[TPSS] BePbSSe (#156) (remark: doubtful: it includes the strain energy of another functional's geometry): formation energy = -0.51 eV/atom
[DFT (PBE)] LiAgB2Si2 (#164), at 1.5 gigapascals: lattice constant a = 3.420 Å, lattice constant c = 7.885 Å, density = 4.004 g/cm³, mean distance to the nearest neighbour = 2.237 Å, shortest distance from Ag to its first shell of neighbours = 2.857 Å, longest distance from Ag to its first shell of neighbours = 2.929 Å
[PBE+D3(BJ)] NbPBr (#187): formation energy = -0.50 eV/atom
[PET-OMat-S (machine-learned potential)] HfZrNi6 (#187): elastic constant C44 = 65.40 GPa, Poisson's ratio (Hill average) = 0.318, longitudinal speed of sound in a polycrystal = 5.266 km/s, transverse speed of sound in a polycrystal = 2.723 km/s, elastic Debye temperature = 386.4 K
[DFT (PBEsol)] Ga2PSb (#160): density of states within about 0.2 eV of the Fermi level = 0.042 states/eV per atom
[DFT (PBE)] WMo3N4 (#12), biaxial ε_∥ = +1.5%, (001) plane: volume = 10.3 Å³/atom
[DFT (PBEsol)] In5Sb4As (#160), +3% uniaxial strain parallel to [0001]: density of states within about 0.2 eV of the Fermi level = 0.038 states/eV per atom, energy relative to the unstrained cell = 6.438 meV/atom, uniaxial stress, positive in tension = 2.097 GPa
[DFT-LDA] ZrSSe (#156) (remark: doubtful: the gap is so narrow that the bands may be inverted): hole mass (harmonic mean over directions) = 0.289 m_e
[PET-MAD-S 1.6 (machine-learned potential)] SrPSe3 (#14), biaxial ε_∥ = +0.75%, (001) plane: volume = 27.6 Å³/atom; vs measured: unstrained SrPSe3 (P21/c): volume = 26.68 Å³/atom (diffraction)
[DFT (PBEsol)] NaTi2CSb (P4/mmm): lowest optical phonon at the zone centre (negative if imaginary) = 44.20 cm⁻¹
[DFT (PBEsol)] FeCoNiAl (#99), under +3% shear between [100] and [001]: calculated band gap = 0.00 eV
[DFT (PBEsol)] CuPt-ordered InGaP2, biaxial ε_∥ = -1.5%, (0001) plane: lowest optical phonon at the zone centre (negative if imaginary) = 60.59 cm⁻¹
[DFT-LDA] Sn2GeSi5 (#6), biaxial ε_∥ = +4.5%, (100) plane: calculated band gap = 0.00 eV
[PBE+D3(BJ)] InGa4P2Sb3 (#160), under biaxial strain of +1.5% in the (0001) plane, other dimensions fixed: density of states within about 0.2 eV of the Fermi level = 0.034 states/eV per atom
[DFT-LDA] Ag2IBr (#123): calculated band gap = 0.00 eV
[mBJ] perovskite magnesium metagermanate (#62), +3% uniaxial strain parallel to [001]: calculated band gap = 4.44 eV; vs measured: unstrained MgGeO3 (Pbca): optical gap = 5.68 eV (polycrystal, 295 K, diffuse reflectance)
[DFT (PBEsol)] Fe2BiAsO6 (#146), biaxial ε_∥ = +3%, (0001) plane: lattice constant a = 5.568 Å, lattice constant c = 13.60 Å, density = 6.707 g/cm³, mean distance to the nearest neighbour = 1.921 Å, shortest distance from Bi to its first shell of neighbours = 2.272 Å, longest distance from Bi to its first shell of neighbours = 2.640 Å
[DFT (PBE)] Pt2Al3 (#164): density of states within about 0.2 eV of the Fermi level = 0.177 states/eV per atom, Drude plasma energy (mean over directions) = 5.403 eV, Drude plasma energy (in the basal plane) = 5.897 eV, Drude plasma energy (along c) = 4.247 eV, resistivity times mean free path, ρλ (mean over directions) = 17.14 10⁻¹⁶ Ω m², resistivity times mean free path, ρλ (in the basal plane) = 14.39 10⁻¹⁶ Ω m²
[DFT (PBEsol)] anatase-type stannic oxide, biaxial ε_∥ = -4.5%, (100) plane (remark: without LO-TO splitting): highest zone-center phonon frequency = 875 cm-1; vs measured: unstrained SnO2 (rutile, P42/mnm): highest zone-centre phonon = 776 cm⁻¹ (B2g Raman)
[PET-OMat-S+D3(BJ) (machine-learned potential)] GeSi5N8 (#6): bulk modulus = 227 GPa
[DFT (PBE)] Cr2Mn3Fe (#38): formation energy = 0.12 eV/atom
[PBE+U] KCr3Mn4O12 (#204): largest spin moment on one atom = 3.680 μB
[DFT (PBE)] ZnHfO3 (#161), biaxial ε_∥ = -2%, (11-20) plane: hole mass (harmonic mean over directions) = 3.106 m_e, energy relative to the unstrained cell = 8.750 meV/atom, mean in-plane stress, positive in tension = -5.797 GPa
[GFN1-xTB (tight binding)] W3S5Se, sheet, +1.5% uniaxial strain along a shortest lattice vector (remark: doubtful): hole mass (harmonic mean over directions) = 0.692 m_e
[DFT (PBEsol)] B2 MnRh, biaxial ε_∥ = +2%, (001) plane: density of states within about 0.2 eV of the Fermi level = 0.819 states/eV per atom, spin polarisation near the Fermi level = 77.37 %, largest spin moment on one atom = 3.416 μB, energy relative to the unstrained cell = 8.282 meV/atom, mean in-plane stress, positive in tension = 4.942 GPa; vs measured: unstrained MnRh (tetragonal CuAu (L1_0) type, P4/mmm): ordered moment = 2.3 μB (for Mn, 77 K, neutron diffraction)
[DFT (PBE)] yttrium tantalate (#115), at 3 gigapascals: volume = 11.5 Å³/atom; vs measured: YTaO4 (P2/c) at ambient pressure: volume = 12.21 Å³/atom (diffraction)
[GLLB-SC] vacancy-ordered double perovskite rubidium hexabromostannate (#225), biaxial ε_∥ = +0.5%, (110) plane: mean electron effective mass = 0.48 m_e
[PET-OMAD-S (machine-learned potential)] Co2PF (#166): bulk modulus = 184 GPa
[HSE06@PBE] MgZn5O6 (Cm), -1.6% biaxial strain in the (001) plane: calculated smallest direct gap = 2.820 eV
[DFT-LDA] cubic potassium antimonide (#225), at 2 gigapascals: lattice constant a = 7.935 Å, density = 3.178 g/cm³, mean distance to the nearest neighbour = 3.436 Å, shortest distance from Sb to its first shell of neighbours = 3.436 Å, longest distance from Sb to its first shell of neighbours = 3.436 Å, change in volume = -9.059 %; vs measured: K3Sb (cubic, BiF3 type, Fm-3m) at ambient pressure: a = 8.493 Å; K3Sb (cubic, Fm-3m) at ambient pressure: density = 2.59 g/cm³ (X-ray density)
[DFT (PBEsol)] ThCr2Si2-type LaCo2P2: net magnetic moment = 0.16 μB/atom; vs measured: saturation moment per atom = 0.16 μB
[HSE06 hybrid DFT] Cr2I2ClBr3, sheet, -0.5% biaxial strain in its plane: calculated band gap = 2.59 eV